DFT results

Calculations on CdPb5S4Se2 (C2/m) with GGA-PBE (remark: doubtful) yield an electron effective mass of 0.23 m_e. Calculations on In2ScBN4 (Cm) with GGA-PBEsol yield a density of 5.683 g/cm³, a mean distance to the nearest neighbour of 1.836 Å, a lattice constant a of 11.81 Å, a lattice constant b of 3.303 Å, a lattice constant c of 5.669 Å and a β of the conventional cell of 115.5 °. With GGA-PBEsol, we obtain for alpha-Bi2Rh (biaxial ε_∥ = -3%, (001) plane) a volume of 23 Å³/atom. As measured, unstrained Bi2Rh (P21/c) has a volume of 24.14 Å³/atom (diffraction). With GGA-PBEsol, we obtain for Ni3IrGeSi3 (Pm) a mean distance from the Ni site to its 10 nearest neighbours of 2.527 Å. With PBE+U, we obtain for inverse spinel SnCo2O4 (Imma) a largest spin moment on one atom of 2.690 μB. Measurements on SnCo2O4 (alloy, Fd-3m) find an ordered moment of 2.04 μB (for Co, 1.6 K, neutron powder diffraction). With PBE+D3(BJ), we obtain for BiSnSbS4 (I-4m2) (at p = 3 GPa) a volume of 24 Å³/atom. With GFN1-xTB (tight binding), we obtain for w-indium(III) nitride (biaxial ε_∥ = -0.75%, (10-10) plane) (remark: without LO-TO splitting) a highest zone-center phonon of 436 cm-1. Experimentally, InN (F-43m) has a highest zone-centre phonon of 457 cm⁻¹ (film, Raman scattering). With GGA-PBEsol, we obtain for Pd2TeSe (P-6m2) (at 2 GPa) a volume of 23 Å³/atom. Calculations on Sn2Si4C5Ge (P3m1) (-3% biaxial strain in the (0001) plane) with rev-vdW-DF2 yield a lattice constant a of 3.072 Å, a lattice constant c of 19.41 Å, a density of 5.050 g/cm³, a mean distance to the nearest neighbour of 1.979 Å, a shortest distance from Si to its first shell of neighbours of 1.866 Å and a longest distance from Si to its first shell of neighbours of 1.892 Å. With HSE06@PBE, we obtain for CaSn2ZnO4 (I4mm) a calculated smallest direct gap of 2.453 eV. Calculations on GeSnSSe (Amm2) (at p = 6 GPa) with vdW-DF yield a volume of 23 Å³/atom. Calculations on RuIr4Co3 (P2) (+6.75% shear strain between [001] and [010]) with GGA-PBEsol (remark: doubtful) yield a magnetic moment of 0.4 μB/atom.